Pb3S2Se [Immm] / PET-OMAD-S (machine-learned potential) / V/N 26.6 Å^3/atom
alpha-quartz SiO₂ [P3₁21, #152] / Vashishta (force field) / V/N 12.6 Å^3/atom [measured: volume 13.03 Å³/atom (diffraction)]
B1 C2 Sc2 [Fmmm, #69] / PET-OMAD-S (machine-learned potential) / V/N 11.5 Å^3/atom
In6 S1 Se5 [Cm, #8] / PBE+D3(BJ) / V/N 28.8 Å^3/atom
α-WO₃ [P4/ncc, #130] / r2SCAN+rVV10 / V/N 13.3 Å^3/atom [measured: volume 13.74 Å³/atom (diffraction)]
AgTe2Se [I4/mmm] / DFT-PBE / V/N 26.4 Å^3/atom
Cr1 Hf3 N4 [P4/mmm, #123] / PET-OMat-S (machine-learned potential) / V/N 11.1 Å^3/atom
Ge2SeS [Pm] / rev-vdW-DF2 / V/N 22.7 Å^3/atom
MgZnO2 [Pmmm] / MACE-MPA-0 (machine-learned potential) / V/N 9.9 Å^3/atom
Ca1 O6 Sr1 Ti2 [I4̄2m, #121] / DFT-PBE / V/N 11.9 Å^3/atom
Al1 Co1 Ni1 Ti1 [P4mm, #99] / MACE-MPA-0 (machine-learned potential) / V/N 12.6 Å^3/atom
Co3 La2 [Cmce, #64] / DFT-PBEsol / V/N 18.1 Å^3/atom [measured: volume 19.59 Å³/atom (diffraction)]
As3 Cd4 Cs1 [C2/m, #12] / DFT-PBEsol / V/N 27.4 Å^3/atom [measured: As3 Cd4 Cs1 (P4/mmm): volume 27.29 Å³/atom (200 K, diffraction)]
Na [Pm-3n] / EAM (force field) / V/N 40.1 Å^3/atom [measured: Na (Im-3m): volume 37.71 Å³/atom (5 K, diffraction)]
TaNb2Si6 [C222] / DFT-PBE / V/N 14.7 Å^3/atom
rock-salt LiCl [Fm3̄m, #225] / PBE+D3(BJ) / V/N 16.0 Å^3/atom [measured: volume 17.00 Å³/atom (diffraction)]
Li1 O3 Os1 [R3̄c, #167] / DFT-PBE / V/N 10.1 Å^3/atom
B20 NiSi [P2₁3, #198] / DFT-PBEsol / V/N 11.2 Å^3/atom [measured: NiSi (Pnma): volume 12.15 Å³/atom (diffraction)]
Mg4Zn4Te5Se3 [Pm] / DFT-PBE / V/N 29.4 Å^3/atom
Pt [Fm3̄m, #225] / DFT-PBE / V/N 15.7 Å^3/atom [measured: volume 15.08 Å³/atom (diffraction)]
In [I4/mmm, #139] / DFT (LDA) / V/N 24.8 Å^3/atom [measured: volume 26.02 Å³/atom (diffraction)]
Mn2SSe [P3m1] / PET-OMat-S (machine-learned potential) (remark: not the ground state) / V/N 24.3 Å^3/atom
α-Sc / DFT-PBE / V/N 24.6 Å^3/atom [measured: volume 25.00 Å³/atom (diffraction)]
Mg1 S2 Sn1 [P4/mmm, #123] / DFT-PBE / V/N 21.8 Å^3/atom